{"formula": "Ge5SSe2Te2", "sg": "Cm", "case": "-3% biaxial strain in the (001) plane", "xc": "DFT-PBEsol", "a [angstrom]": 6.893, "cell parameter along the b axis [angstrom]": 3.875, "unit-cell parameter c [angstrom]": 16.96, "density [g/cm^3]": 5.967, "average nearest-neighbor distance ⟨d_NN⟩ [angstrom]": 2.672, "minimum distance from Ge to its nearest neighbors [angstrom]": 2.545}
{"formula": "K7MnAs4", "sg": "Pmn2_1", "xc": "DFT-PBE", "a [angstrom]": 10.37, "cell parameter along the b axis [angstrom]": 9.140, "unit-cell parameter c [angstrom]": 8.387}
{"formula": "Na2AgSn", "sg": "P63/mmc", "xc": "DFT-PBE", "a [angstrom]": 4.861, "unit-cell parameter c [angstrom]": 10.42, "density [g/cm^3]": 4.244, "average nearest-neighbor distance ⟨d_NN⟩ [angstrom]": 3.051, "minimum distance from Sn to its nearest neighbors [angstrom]": 2.807, "longest Sn–X distance (X = first-shell neighbor) [angstrom]": 2.807}
{"formula": "ZnIn2S4", "case": "two-dimensional crystal", "xc": "DFT-PBEsol", "a [angstrom]": 3.863, "average nearest-neighbor distance ⟨d_NN⟩ [angstrom]": 2.414, "vertical distance between the top and bottom atoms [angstrom]": 9.411}
{"formula": "BaSrZr2O6", "sg": "P4/mmm", "xc": "DFT-PBEsol", "a [angstrom]": 5.887, "unit-cell parameter c [angstrom]": 4.161, "density [g/cm^3]": 5.797, "average nearest-neighbor distance ⟨d_NN⟩ [angstrom]": 2.252}
{"formula": "Ba2YNbO6", "sg": "Fm-3m", "case": "-4.5% uniaxial strain along [111]", "experimental value": "unstrained Ba2YNbO6 (Fm-3m): a = 8.432 Å (diffraction); unstrained Ba2YNbO6 (Fm-3m): density = 6.11 g/cm³", "xc": "DFT-PBEsol", "a [angstrom]": 8.365, "density [g/cm^3]": 6.284, "average nearest-neighbor distance ⟨d_NN⟩ [angstrom]": 2.175, "minimum distance from O to its nearest neighbors [angstrom]": 1.980, "longest O–X distance (X = first-shell neighbor) [angstrom]": 2.203, "mean strain normal to the load axis [%]": 1.403}
{"formula": "La2NiZnSb4", "sg": "P-4m2", "xc": "DFT-PBEsol", "a [angstrom]": 4.314, "unit-cell parameter c [angstrom]": 10.34, "density [g/cm^3]": 7.674, "average nearest-neighbor distance ⟨d_NN⟩ [angstrom]": 2.897, "minimum distance from Sb to its nearest neighbors [angstrom]": 2.657, "longest Sb–X distance (X = first-shell neighbor) [angstrom]": 3.360}
{"formula": "IrRhCo8", "sg": "P3m1", "case": "+1.5% biaxial strain in the (0001) plane", "xc": "DFT-PBE", "a [angstrom]": 2.626, "unit-cell parameter c [angstrom]": 20.18, "density [g/cm^3]": 10.56, "average nearest-neighbor distance ⟨d_NN⟩ [angstrom]": 2.504, "minimum distance from Ir to its nearest neighbors [angstrom]": 2.609, "longest Ir–X distance (X = first-shell neighbor) [angstrom]": 2.626}
{"formula": "ordered Zr0.5Ti0.5O2", "sg": "Pmn2_1", "experimental value": "Zr0.5Ti0.5O2 (orthorhombic, Pbcn): density = 5.06 g/cm³", "xc": "DFT-PBEsol", "a [angstrom]": 3.892, "cell parameter along the b axis [angstrom]": 6.234, "unit-cell parameter c [angstrom]": 9.265, "density [g/cm^3]": 3.001, "average nearest-neighbor distance ⟨d_NN⟩ [angstrom]": 1.885, "minimum distance from O to its nearest neighbors [angstrom]": 1.796}
{"formula": "Hf3Nb2O10", "sg": "I4/mmm", "case": "-2.4% biaxial strain in the (001) plane", "xc": "DFT (r2SCAN)", "a [angstrom]": 3.467, "unit-cell parameter c [angstrom]": 25.26, "density [g/cm^3]": 9.639, "average nearest-neighbor distance ⟨d_NN⟩ [angstrom]": 2.142, "minimum distance from O to its nearest neighbors [angstrom]": 2.138, "longest O–X distance (X = first-shell neighbor) [angstrom]": 2.541}
{"formula": "ordered GaSe0.5S0.5", "case": "two-dimensional crystal", "xc": "DFT-PBEsol", "a [angstrom]": 3.652, "average nearest-neighbor distance ⟨d_NN⟩ [angstrom]": 2.394, "vertical distance between the top and bottom atoms [angstrom]": 4.697}
{"formula": "In3Ga3N4As2", "sg": "P3m1", "case": "+2.25% uniaxial strain along [0001]", "xc": "DFT-PBEsol", "a [angstrom]": 3.539, "unit-cell parameter c [angstrom]": 18.83, "density [g/cm^3]": 6.175, "average nearest-neighbor distance ⟨d_NN⟩ [angstrom]": 2.166, "minimum distance from In to its nearest neighbors [angstrom]": 2.143, "longest In–X distance (X = first-shell neighbor) [angstrom]": 2.220}
{"formula": "InAlNSb", "sg": "Cm", "case": "-1% biaxial strain in the (010) plane", "xc": "DFT-PBEsol", "a [angstrom]": 16.87, "cell parameter along the b axis [angstrom]": 3.245, "unit-cell parameter c [angstrom]": 5.732, "density [g/cm^3]": 5.976, "average nearest-neighbor distance ⟨d_NN⟩ [angstrom]": 2.170, "minimum distance from Al to its nearest neighbors [angstrom]": 1.850}
{"formula": "Nd2Mn6Fe6P7", "sg": "P-6", "xc": "DFT-PBE", "a [angstrom]": 9.186, "unit-cell parameter c [angstrom]": 3.679}
{"formula": "FePdNi2", "sg": "R3m", "case": "-1% uniaxial strain along [0001]", "xc": "DFT (r2SCAN)", "a [angstrom]": 2.614, "unit-cell parameter c [angstrom]": 24.68, "density [g/cm^3]": 9.540, "average nearest-neighbor distance ⟨d_NN⟩ [angstrom]": 2.501, "minimum distance from Pd to its nearest neighbors [angstrom]": 2.614, "longest Pd–X distance (X = first-shell neighbor) [angstrom]": 2.639}
{"formula": "AgAuCd2Bi2", "sg": "R3m", "case": "-0.5% biaxial strain in the (0001) plane", "xc": "DFT-PBE", "a [angstrom]": 4.807, "unit-cell parameter c [angstrom]": 23.74, "density [g/cm^3]": 9.939, "average nearest-neighbor distance ⟨d_NN⟩ [angstrom]": 2.947, "minimum distance from Au to its nearest neighbors [angstrom]": 2.946, "longest Au–X distance (X = first-shell neighbor) [angstrom]": 2.961}
{"formula": "InGaPAs", "sg": "Pmm2", "xc": "DFT-PBE", "a [angstrom]": 4.111, "cell parameter along the b axis [angstrom]": 4.138, "unit-cell parameter c [angstrom]": 5.886, "density [g/cm^3]": 4.817, "average nearest-neighbor distance ⟨d_NN⟩ [angstrom]": 2.486}
{"formula": "Be", "sg": "P6_3/mmc", "case": "+0.8% biaxial strain in the (0001) plane", "experimental value": "unstrained Be (hcp, P63/mmc): a = 2.285, c = 3.583 Å; unstrained Be (hex, P63/mmc): density = 1.848 g/cm³", "xc": "DFT-PBEsol", "a [angstrom]": 2.277, "unit-cell parameter c [angstrom]": 3.546, "density [g/cm^3]": 1.881, "average nearest-neighbor distance ⟨d_NN⟩ [angstrom]": 2.207, "minimum distance from Be to its nearest neighbors [angstrom]": 2.207, "longest Be–X distance (X = first-shell neighbor) [angstrom]": 2.277}
{"formula": "W3Mo2CrN6", "sg": "C2/m", "case": "+2.4% biaxial strain in the (001) plane", "xc": "DFT-PBE", "a [angstrom]": 12.61, "cell parameter along the b axis [angstrom]": 2.932, "unit-cell parameter c [angstrom]": 7.428, "density [g/cm^3]": 11.82, "average nearest-neighbor distance ⟨d_NN⟩ [angstrom]": 2.154, "minimum distance from N to its nearest neighbors [angstrom]": 2.119}
{"formula": "GaInAsSb", "sg": "C2/m", "case": "at 2 GPa", "xc": "DFT-PBEsol", "a [angstrom]": 5.891, "cell parameter along the b axis [angstrom]": 5.584, "unit-cell parameter c [angstrom]": 6.019, "density [g/cm^3]": 7.256, "average nearest-neighbor distance ⟨d_NN⟩ [angstrom]": 2.792, "minimum distance from Ga to its nearest neighbors [angstrom]": 2.792}
{"formula": "BaZrIn6", "sg": "P4/mmm", "case": "+1% uniaxial strain along [001]", "xc": "DFT-PBEsol", "a [angstrom]": 4.625, "unit-cell parameter c [angstrom]": 9.397, "density [g/cm^3]": 7.578, "average nearest-neighbor distance ⟨d_NN⟩ [angstrom]": 3.188, "minimum distance from Ba to its nearest neighbors [angstrom]": 3.271, "longest Ba–X distance (X = first-shell neighbor) [angstrom]": 3.439}
{"formula": "Ni3Al4", "sg": "C2/m", "case": "-1.6% uniaxial strain along [100]", "xc": "DFT-PBEsol", "a [angstrom]": 11.06, "cell parameter along the b axis [angstrom]": 3.848, "unit-cell parameter c [angstrom]": 4.819, "density [g/cm^3]": 4.831, "average nearest-neighbor distance ⟨d_NN⟩ [angstrom]": 2.388, "minimum distance from Ni to its nearest neighbors [angstrom]": 2.362}
{"formula": "ordered Si0.5Sn0.5", "sg": "I-4m2", "xc": "DFT-PBE", "a [angstrom]": 5.363, "unit-cell parameter c [angstrom]": 3.048, "density [g/cm^3]": 5.561, "average nearest-neighbor distance ⟨d_NN⟩ [angstrom]": 2.788}
{"formula": "BaSeS", "sg": "Cc", "xc": "DFT-PBEsol", "a [angstrom]": 9.330, "cell parameter along the b axis [angstrom]": 4.828, "unit-cell parameter c [angstrom]": 9.156, "density [g/cm^3]": 4.494, "average nearest-neighbor distance ⟨d_NN⟩ [angstrom]": 2.582, "∠(a, c) of the conventional cell [°]": 117.1}